Crystal	Space group	experiment	Theory	Volume [Å³ per atom]
Pt8In	I4/mmm	-	PET-MAD-S 1.6 (machine-learned potential)	16
Y₆Rh₅Ga	Immm	-	r2SCAN meta-GGA	20
alpha-Li₂O	-	volume 8.26 Å³/atom (diffraction)	optB88-vdW	9
NbMo3	Fm-3m	-	DFT (PBEsol)	16
Cu₄Al₄S₄TeSe₃	Pm	-	HSE06 hybrid DFT	21
MgCd₄S₃Se₂	R3m	-	r2SCAN meta-GGA	26
TaMoN2	P-6m2	-	DFT (PBEsol)	10
Gd3GaO	Pm-3m	-	PET-OMat-S (machine-learned potential)	22